Computed values

Ir₆Mn₆Re (space group Immm, orthorhombic) was studied in r2SCAN, where its highest magnetic moment on any atom equals 3.55 Bohr magnetons, its magnetization equals 0.00 T, its absolute value of the spin polarization at E_F equals 0.0 % and its energy gain of the FM state over the most stable alternative spin configuration equals -364 meV per magnetic atom. NbFeCl₆ (space group C2, monoclinic) was studied in r2SCAN+U+rVV10, where its highest magnetic moment on any atom equals 3.56 Bohr magnetons, its magnetization equals 0.18 T and its energy gain of the FM state over the most stable alternative spin configuration equals -5 meV per magnetic atom. CrLi₂N₂ (space group P2₁/c, monoclinic) was studied in r2SCAN, where its highest magnetic moment on any atom equals 1.30 Bohr magnetons, its magnetization equals 0.00 T and its energy gain of the FM state over the most stable alternative spin configuration equals -69.1 meV per magnetic atom. MoLiF₆ (space group R-3, rhombohedral) was studied in r2SCAN (remark: the magnetic order is undecided), where its highest magnetic moment on any atom equals 0.52 Bohr magnetons, its magnetization equals 0.11 T and its energy gain of the FM state over the most stable alternative spin configuration equals 0.0 meV per magnetic atom. Co₄FeTh (space group P-6m2, hexagonal) was studied in r2SCAN, where its highest magnetic moment on any atom equals 2.78 Bohr magnetons, its magnetization equals 1.12 T, its absolute value of the spin polarization at E_F equals 79 % and its energy gain of the FM state over the most stable alternative spin configuration equals 35 meV per magnetic atom. La4Co3O10 (space group Fmm2) was studied in r2SCAN+U (remark: the magnetic order is undecided), where its highest magnetic moment on any atom equals 2.25 Bohr magnetons, its magnetization equals 0.39 T, its absolute value of the spin polarization at E_F equals 100 % and its energy gain of the FM state over the most stable alternative spin configuration equals 0.0 meV per magnetic atom. iron monoxide (FeO) (space group P4₂/mmc, tetragonal) was studied in r2SCAN, where its highest magnetic moment on any atom equals 3.31 Bohr magnetons, its magnetization equals 0.00 T, its absolute value of the spin polarization at E_F equals 0.0 % and its energy gain of the FM state over the most stable alternative spin configuration equals -116 meV per magnetic atom. As measured, FeO (Fm-3m) has an ordered moment of 4.03 μB (for Fe, for the composition Fe₀.₉₉O, at 8 K, by neutron diffraction, on a powder). Within r2SCAN, Hg₄F₉ (space group P-42m, tetragonal) is found to have a highest magnetic moment on any atom of 0.39 Bohr magnetons, a magnetization of 0.07 T, an absolute value of the spin polarization at E_F of 100 % and an energy gain of the FM state over the most stable alternative spin configuration of 33 meV per magnetic atom.